When tetragonal TiZrO4 (#119) is calculated with DFT (PBE), the calculated band gap is 2.15 eV. When TiZrO4 (alloy, Pbcn) is measured, the band gap is 3.65 eV (diffuse reflectance at room temperature).

When rhombohedral Sn9Se16Cl2 (#160) (large pair separation) is calculated with r2SCAN+D3(BJ) (remark: doubtful), the interaction energy of the pair (negative for attraction) is 0.106 eV.